Calculated properties

Q: What does revTPSS give for PdCoNi (I4mm)?
A: The magnetic moment is 0.97 μB/atom.

Q: What does PBE give for TaSiC₂ (P3m1, #156) (biaxially strained by +2.25% in the (0001) plane, cell otherwise fixed)?
A: The density of states within about 0.2 eV of the Fermi level is 0.203 states/eV per atom, the energy relative to the unstrained cell is 17.48 meV/atom and the mean in-plane stress, positive in tension is 9.695 GPa.

Task: estimate the PBEsol result for AlCu (P4/mmm) (-1% biaxial strain in the (110) plane).
Answer: volume 12.9 Å³/atom
Experiment gives unstrained AlCu (C2/m) a volume of 14.03 Å³/atom (diffraction).

Task: estimate the PBE result for CoRhNiAl3 (P4mm) (on the lattice of IrRhNiAl3).
Answer: density of states within about 0.2 eV of the Fermi level 0.415 states/eV per atom, spin polarisation near the Fermi level 15.28 % and largest spin moment on one atom 0.549 μB

Q: What does r2SCAN+rVV10 give for Ge₃N₄ (I-43d, #220)?
A: The electron effective mass is 0.21 m_e.

Q: What does r2SCAN+D4 give for SrMgO2 (Pnma)?
A: The theoretical band gap is 4.37 eV.

Task: estimate the rev-vdW-DF2 result for PdBrCl (Cc) (-2% uniaxial strain along [100]).
Answer: hole mass (harmonic mean over directions) 1.720 m_e, energy relative to the unstrained cell 1.067 meV/atom and uniaxial stress, positive in tension -0.581 GPa

Task: estimate the PBE result for CrTaC₂ (P4/mmm, #123).
Answer: formation energy -0.22 eV/atom

Q: What does SevenNet-0 (machine-learned potential) give for La₂AlNiO₆ (P4/mmm, #123) (+0.5% isotropic strain within the (001) plane)?
A: The volume is 11.4 Å³/atom.

Q: What does PET-OMAD-S+D3(BJ) (machine-learned potential) give for ordered MoS₀.₅SeTe₀.₅ (P3m1, #156)?
A: The lowest optical phonon at the zone centre (negative if imaginary) is 33.16 cm⁻¹.

Task: estimate the non-SCC DFTB (tight binding) result for α-cristobalite SiO2 (P41212) (at 1.5 GPa).
Answer: lowest optical phonon at the zone centre (negative if imaginary) 55.81 cm⁻¹

Q: What does rigid-ion Morse (force field) give for Sn2GeSiO8 (Cmm2)?
A: The bulk modulus is 248 GPa.

Q: What does MACE-MPA-0 (machine-learned potential) give for Co₂PtNi (Cmmm, #65)?
A: The bulk modulus is 221 GPa.

Q: What does Stillinger-Weber (force field) give for HgZnSe2 (P3m1)?
A: The volume is 25.3 Å³/atom.

Q: What does HSE06@PBE give for wurtzite CdSe (+0.8% isotropic strain within the (11-20) plane)?
A: The theoretical smallest direct gap is 1.365 eV.
Experimentally, unstrained CdSe (P63mc) has a band gap of 1.74 eV (300 K).

Q: What does PBEsol give for TiTaRe2 (Pmmm) (-1% biaxial strain in the (010) plane)?
A: The density of states within about 0.2 eV of the Fermi level is 0.488 states/eV per atom, the mean Fermi velocity is 6.185 10⁵ m/s, the energy relative to the unstrained cell is 4.186 meV/atom and the mean in-plane stress, positive in tension is -4.402 GPa.

Task: estimate the PBEsol result for NiCu₂ (Fm-3m, #225).
Answer: formation energy 0.50 eV/atom

Q: What does r2SCAN+D3(BJ) give for ordered In₀.₇₅Ga₀.₂₅Se₀.₇₅S₀.₂₅ (P3m1, #156) (+2% isotropic strain within the (0001) plane)?
A: The lattice constant a is 3.990 Å, the lattice constant c is 16.41 Å, the density is 5.014 g/cm³, the mean distance to the nearest neighbour is 2.586 Å, the shortest distance from In to its first shell of neighbours is 2.550 Å and the longest distance from In to its first shell of neighbours is 2.791 Å.

Q: What does SevenNet-l3i5 (machine-learned potential) give for Sc₂BN₃ (P-3m1, #164) (remark: without LO-TO splitting)?
A: The highest zone-center phonon is 708 cm-1.

Task: estimate the PBEsol result for YNbO₄ (P-4m2, #115) (at p = 8 GPa).
Answer: volume 10.8 Å³/atom
Measurements on YNbO4 (C2/c) at ambient pressure find a volume of 12.22 Å³/atom (diffraction).

Task: estimate the r2SCAN result for Al (Im-3m, #229).
Answer: volume 16.1 Å³/atom
In experiments on Al (Fm-3m), the volume is 16.41 Å³/atom (diffraction).

Task: estimate the SevenNet-l3i5 (machine-learned potential) result for CsScCl₄ (R-3m, #166).
Answer: elastic constant C11 29.74 GPa, elastic constant C12 33.08 GPa, elastic constant C13 13.34 GPa, elastic constant C33 28.47 GPa and elastic constant C44 13.01 GPa

Q: What does HSEsol give for a two-dimensional (2D) nanosheet of CrCl₃?
A: The largest spin moment on one atom is 2.945 μB.

Task: estimate the PBEsol result for LiSbS₃ (R3c, #161).
Answer: theoretical smallest direct gap 0.688 eV